DFT results

PbCdS2 in Cm, No. 8 by DFT-PBEsol -> E_form -0.47 eV per atom
YInGa2O6 in R32, No. 155 by DFT-PBEsol -> mh* (harmonic average over directions) 1.486 m0
SrCuSb in P63/mmc, No. 194, -1% uniaxial deformation along [0001] by PET-MAD-S 1.6 (machine-learned potential) -> volume per atom 25.9 Å³/atom
MgCdZn2O4 in P3m1, +2% uniaxial strain along [11-20] by DFT-PBE -> volume per atom 13.5 Å³/atom
V9Ni2P4 in P4/mbm, No. 127 by DFT-PBE -> net spin moment 0.00 μ_B/atom
rock-salt lanthanum monotelluride by PET-MAD-S 1.6 (machine-learned potential) -> elastic tensor component C11 142.1 GPa, elastic tensor component C12 17.78 GPa, elastic tensor component C44 -0.48 GPa
MoAl2 in I41/amd, No. 141 by DFT-PBE -> a-axis length 3.899 angstrom, cell length c 24.06 angstrom, crystal density 5.443 g cm⁻³, mean nearest-neighbour (NN) spacing 2.641 angstrom, minimum first-shell distance around Mo 2.638 angstrom, maximum first-shell bond length around molybdenum 3.107 angstrom
cubic cadmium(II) fluoride by HSE06@PBE -> computed energy band gap 4.94 eV; vs expt.: band gap 8.0 eV (approximate value)
rock-salt indium(III) antimonide by SevenNet-l3i5 (machine-learned potential) (remark: without LO-TO splitting) -> highest phonon wavenumber at q = 0 (without LO–TO splitting) 39 cm⁻¹; vs expt.: InSb (zincblende, F-43m): highest zone-centre phonon 179.6 cm⁻¹ (300 K, polarized micro-Raman)
WCoAs in P4/nmm, No. 129 by PET-OMat-S (machine-learned potential) (remark: without LO-TO splitting) -> highest phonon wavenumber at q = 0 (without LO–TO splitting) 326 cm⁻¹
HfTiN2 in Pmmn by MACE-MPA-0 (machine-learned potential) -> bulk modulus 274 GPa
Pt5AgCu3Al3 in P2/m, No. 10 by DFT-PBEsol -> E_form -0.61 eV per atom
HfPtSe4 in P2/m, No. 10, (100) plane strained biaxially by +3% by rev-vdW-DF2 -> volume per atom 24.4 Å³/atom
ZrGeSi2O8 in I-4 by DFT-PBEsol (remark: without LO-TO splitting) -> highest phonon wavenumber at q = 0 (without LO–TO splitting) 916 cm⁻¹
trigonal GST-225 by rev-vdW-DF2 -> a-axis length 4.276 angstrom, cell length c 17.12 angstrom, crystal density 6.287 g cm⁻³, mean nearest-neighbour (NN) spacing 3.002 angstrom; vs expt.: a = 4.226, c = 17.281 Å (trigonal, single crystal), density 6.35 g/cm³ (trigonal, single crystal, X-ray density)
ZrTeO4 in Cmmm by GW (G0W0 from PBE) -> computed energy band gap 1.88 eV